r2SCAN meta-GGA predicts that strontium trisulfide in Aea2, orthorhombic has a lattice constant a of 6.920 Å, a lattice constant b of 8.127 Å, a lattice constant c of 7.162 Å, a density of 3.031 g/cm³ and a mean distance to the nearest neighbour of 2.310 Å.
r2SCAN meta-GGA gives L10 CoPt in P4/mmm, tetragonal a net moment of 1.23 μB/atom. In experiments on it, the net moment is 1.2 μB/atom.
Hartree-Fock predicts that Cs2 F6 Mo1 Na1 in Fm-3m, cubic has a net moment of 0.30 μB/atom.
DFT (PBEsol) gives TaNb2W2V in Cmmm a lowest optical phonon at the zone centre (negative if imaginary) of 53.41 cm⁻¹, an electron-phonon coupling constant λ of 0.624 and an electrons' mean free path at 300 K of 5.859 nm.
MACE-MPA-0 (machine-learned potential) predicts that Ag2 Cu1 Mo2 in I4mm, tetragonal (remark: without LO-TO splitting) has a top optical phonon of 194 cm-1.
r²SCAN+rVV10+SOC gives Al1 In4 Sb5 in R3m, rhombohedral an energy of formation of -0.20 eV/atom.
HSE06+BSE gives O6 Sn2 Zr1 in P-31m, trigonal a refractive index at 589 nm with excitons of 2.145.
DFT (PBEsol) predicts that C2 Ge2 Mo3 Ti1 in P3m1, trigonal (remark: without LO-TO splitting) has a top optical phonon of 676 cm-1.